Computed values

TeO2 (C2) was studied in DFT-PBEsol (remark: without LO-TO splitting), where its highest zone-center phonon frequency equals 713 cm⁻¹. Experiment gives TeO2 (P43212) a highest zone-centre phonon of 786 cm⁻¹ (single crystal, 85 K, Raman scattering).